orthorhombic MgAs2 (No. 64) by SevenNet-l3i5 (machine-learned potential) -> volume 22 Å³ per atom
Bi2GeO5 (Cmc21), -2% biaxial strain in the (100) plane by r²SCAN -> volume 14 Å³ per atom [measured: unstrained Bi2GeO5 (Cmc21): volume = 14.46 Å³/atom (diffraction)]
tetragonal Mo2CaBaO8 (No. 82) by r²SCAN -> volume 15 Å³ per atom
monoclinic Sn2H4O2SSe (No. 7) by rVV10 -> volume 17 Å³ per atom
orthorhombic Pt2Co3Fe4 (No. 44) by EAM (force field) -> volume 12 Å³ per atom
monoclinic AgYSSe (No. 4) by MACE-MPA-0 (machine-learned potential) -> volume 23 Å³ per atom
monoclinic C10H24P2O4 (No. 12) by rVV10 -> volume 9 Å³ per atom
tetragonal InAuNi2 (No. 123) by PET-OMat-S (machine-learned potential) -> volume 15 Å³ per atom
rhombohedral CrTi3HfC5 (No. 160), -2.25% biaxial strain in the (0001) plane by SCAN+rVV10 -> volume 10 Å³ per atom
orthorhombic MoV2O8 (No. 35), -1.5% uniaxial strain along [100] by PET-MAD-S 1.6 (machine-learned potential) -> volume 13 Å³ per atom [measured: unstrained MoV2O8 (Cmm2): volume = 13.18 Å³/atom (diffraction)]
monoclinic Co3Ir3Mo2 (No. 6), +1.5% uniaxial strain along [100] by r²SCAN -> volume 13 Å³ per atom
monoclinic In2Ge2O7 by GGA-PBEsol -> volume 13 Å³ per atom [measured: volume = 12.54 Å³/atom (diffraction)]
Sb2Ga2S5Se (C2) by vdW-DF-cx -> volume 25 Å³ per atom
cubic AuScCa2S6 (No. 225) by GGA-PBEsol -> volume 22 Å³ per atom
trigonal MoCrCN (No. 156) by GGA-PBEsol -> volume 9 Å³ per atom
Rh4Fe (R-3m), at 4 GPa by PET-OMat-S (machine-learned potential) -> volume 13 Å³ per atom
tetragonal ZnCs2GeSe4 (No. 125) by SevenNet-0 (machine-learned potential) -> volume 33 Å³ per atom
tetragonal WGe2 (No. 139), +1.2% biaxial strain in the (110) plane by r²SCAN -> volume 15 Å³ per atom
ZrTi2GeO8 (Cm), at 5 GPa by r²SCAN -> volume 12 Å³ per atom
orthorhombic MoV4Ti (No. 65) by GGA-PBEsol -> volume 14 Å³ per atom
CO2 (P42/mnm), at 8 GPa by rev-vdW-DF2 -> volume 10 Å³ per atom [measured: CO2 (Pa-3) at ambient pressure: volume = 14.82 Å³/atom (150 K, diffraction)]
trigonal HgCdBeSe3 (No. 156) by r²SCAN -> volume 25 Å³ per atom
monoclinic Zn2Sr2As3 (No. 12), -2.4% biaxial strain in the (001) plane by GGA-PBEsol -> volume 23 Å³ per atom [measured: unstrained Zn2Sr2As3 (C2/m): volume = 23.86 Å³/atom (173 K, diffraction)]
orthorhombic AlCuTi2 (No. 47) by PET-OMat-S (machine-learned potential) -> volume 15 Å³ per atom